{"formula": "PdBaGe2", "sg": "Cmcm, No. 63", "xc": "DFT (r2SCAN)", "volume per atom [A^3/atom]": 24}
{"formula": "AlGaRhCo", "sg": "F-43m, No. 216", "xc": "DFT (r2SCAN)", "volume per atom [A^3/atom]": 13}
{"formula": "Sn3SeS2", "sg": "Immm, No. 71", "xc": "r2SCAN+rVV10", "volume per atom [A^3/atom]": 25}
{"formula": "Al8AuY2", "sg": "P4/mmm, No. 123", "xc": "DFT (r2SCAN)", "volume per atom [A^3/atom]": 19}
{"formula": "C3H10Br3NSn", "sg": "P21, No. 4", "xc": "r2SCAN+rVV10", "volume per atom [A^3/atom]": 13, "experiment": "volume = 14.41 Å³/atom (diffraction)"}
{"formula": "BaK6Cl8", "sg": "Fm-3m, No. 225", "xc": "r2SCAN+rVV10", "volume per atom [A^3/atom]": 33}
{"formula": "Rb2PuI4Cl2", "sg": "C2/m", "xc": "r2SCAN+U", "volume per atom [A^3/atom]": 41}
{"formula": "Ca4N4Se", "sg": "Pnma, No. 62", "xc": "DFT (r2SCAN)", "volume per atom [A^3/atom]": 17}
{"formula": "Fe2TaHf", "sg": "P4/mmm, No. 123", "xc": "DFT (r2SCAN)", "volume per atom [A^3/atom]": 15}
{"formula": "Na4In3NpS8", "sg": "R-3m", "xc": "DFT (r2SCAN)", "volume per atom [A^3/atom]": 22}
{"formula": "Ga16Mg13", "sg": "I-43m, No. 217", "xc": "DFT (r2SCAN)", "volume per atom [A^3/atom]": 19}
{"formula": "Mg3Ca", "sg": "Cmcm, No. 63", "xc": "DFT (r2SCAN)", "volume per atom [A^3/atom]": 27}
{"formula": "Ni7MgP2", "sg": "I4/mmm, No. 139", "xc": "DFT (r2SCAN)", "volume per atom [A^3/atom]": 12}
{"formula": "Pd2PuSi2", "sg": "I4/mmm, No. 139", "xc": "DFT (r2SCAN)", "volume per atom [A^3/atom]": 17}
{"formula": "C20H14O2S2", "sg": "C2/c", "xc": "r2SCAN+rVV10", "volume per atom [A^3/atom]": 10}
{"formula": "B2 ruthenium monosilicide", "xc": "DFT (r2SCAN)", "volume per atom [A^3/atom]": 12}